Simulation summary

r²SCAN predicts that trigonal Ba$_{8}$Bi$_{15}$PO$_{48}$ (P312) has a density of 6.78 g/cm³, an energy above competing phases of 49 meV/atom and a cohesive energy of 4.16 eV/atom.
r²SCAN predicts that orthorhombic ScPd$_{2}$Sn$_{2}$(1 1 3) (Pmmn) has a work function of 4.22 eV.
the study of a defect (r2SCAN, against HSE06's band edges) gives an interstitial Ag atom in 3C-SiC a defect's formation energy in mid-gap, under the growth that favours it of 9.55 eV and an interstitial's formation energy in mid-gap, from its element of 9.55 eV.
r²SCAN gives hexagonal Sc$_{5}$Ga$_{3}$ (P6$_{3}$/mcm) a net moment of 0.00 μB per atom.
r²SCAN gives Ca3LaP3 (R3c) a shear modulus of 33 GPa and a Young's modulus of 81 GPa.
HSE gives CuPt-type InGaP$_{2}$ an energy of formation of -0.39 eV per atom.
r²SCAN gives tetragonal Fe$_{3}$Co$_{4}$(1 0 5) (I4/mmm) a work function of 4.57 eV.
r²SCAN gives rhombohedral GaAlO$_{2}$ (R$\bar{3}$m) a density of 5.19 g/cm³, an energy above competing phases of 97 meV/atom, a cohesive energy of 5.44 eV/atom and a states at Fermi level of 0.01 per eV per atom.
r2SCAN+rVV10 gives monoclinic La$_{4}$Al$_{2}$O$_{9}$ (P2$_{1}$/c) a density of 5.33 g/cm³, an energy above competing phases of 45 meV/atom and a cohesive energy of 7.00 eV/atom.
r2SCAN+rVV10 gives tetragonal Zn$_{2}$GeSe$_{4}$(1 0 1) (I$\bar{4}$2m) a semilocal electron affinity of 4.04 eV and a semilocal ionisation energy of 6.08 eV.
the study of adsorption in HSE06+D4 (starting from r2SCAN's structures) predicts that tetragonal CsRh$_{2}$P$_{2}$(0 0 1) (I4/mmm) has an adsorption energy of H by HSE06+D4 of 0.45 eV, an adsorption energy of CO by HSE06+D4 of -0.49 eV and an adsorption energy of H less that of CO by HSE06+D4 of 0.95 eV.
r²SCAN predicts that La4WSi5O18 (P1) has an energy of formation of -3.17 eV per atom.
r2SCAN+rVV10 predicts that tetragonal BaNbO$_{2}$N(2 0 1) (P4/mmm) has a semilocal electron affinity of 3.88 eV and a semilocal ionisation energy of 4.09 eV.
r²SCAN gives tetragonal Ru$_{4}$AlSi$_{3}$ (I4/mmm) an energy of formation of -0.73 eV per atom.
As measured, Bi4O7 (P-1) has a band gap of 1.89 eV (optical gap quoted from earlier work). r2SCAN+rVV10 predicts that triclinic Bi$_{4}$O$_{7}$ (P$\bar{1}$) has a calculated band gap of 1.51 eV.
r²SCAN gives cubic Mg$_{8}$Rh$_{4}$B (Fd$\bar{3}$m) a shear modulus of 31 GPa and a Young's modulus of 83 GPa.
r²SCAN predicts that InAsO3 (Pnma) has a net moment of 0.00 μB per atom.
r2SCAN+rVV10 gives monoclinic La$_{2}$(CN$_{2}$)$_{3}$ (C2/m) (no spin) a density of 4.06 g/cm³ and a cohesive energy of 6.44 eV/atom.
r²SCAN predicts that cubic Fe$_{6}$Ga$_{2}$B (Fm$\bar{3}$m) has a density of 7.58 g/cm³, an energy above competing phases of 146 meV/atom, a cohesive energy of 4.44 eV/atom and a states at Fermi level of 0.80 per eV per atom.
In experiments on NiNb2O6 (Pbcn), the volume is 11.16 Å³/atom (diffraction). r2SCAN+U predicts that NiNb2O6 (Pbcn) has a volume of 11.2 Å³ per atom.
r²SCAN predicts that cubic La$_{31}$Ti (Pm$\bar{3}$m) has a net moment of 0.00 μB per atom.
HSE predicts that triclinic WTe$_{8}$Se$_{7}$O$_{32}$ (P1) has a calculated band gap of 3.70 eV.
r²SCAN predicts that tetragonal LaY$_{3}$Mn$_{4}$Si$_{4}$ (P4mm) has a net moment of 0.00 μB per atom.
Experimentally, Zr2Pd (I4/mmm) has a volume of 19.87 Å³/atom (diffraction). GGA-PBEsol predicts that MoSi2-type Zr$_{2}$Pd (I4/mmm) has a volume of 19.4 Å³ per atom.
r²SCAN predicts that MoIrSi (Pnma) has a shear modulus of 136 GPa and a Young's modulus of 350 GPa.
r²SCAN predicts that hexagonal Ce$_{2}$Ni$_{3}$Ru$_{3}$B$_{4}$ (P6/mmm) has a calculated band gap of 0.00 eV.
r2SCAN+U predicts that Ca2CrMoO6 (C2/m) has a bulk modulus of 182 GPa.
r2SCAN+rVV10 predicts that triclinic AgC$_{2}$S$_{2}$O$_{6}$F$_{6}$ (P$\bar{1}$) has a shear modulus of 7 GPa and a Young's modulus of 19 GPa.
r2SCAN+rVV10 gives tetragonal CsLiZnTe$_{2}$ (I$\bar{4}$m2) a volume of 30.7 Å³ per atom.
r²SCAN predicts that Ag2ZnIn2S5 (I-42d) has a volume of 23.5 Å³ per atom.
r2SCAN+rVV10 gives hexagonal Ge$_{3}$Sb$_{2}$O$_{9}$ (P6$_{3}$/m) an energy of formation of -1.69 eV per atom.
r²SCAN predicts that TbCu3Te3 (No. 148) has a shear modulus of 12 GPa and a Young's modulus of 33 GPa.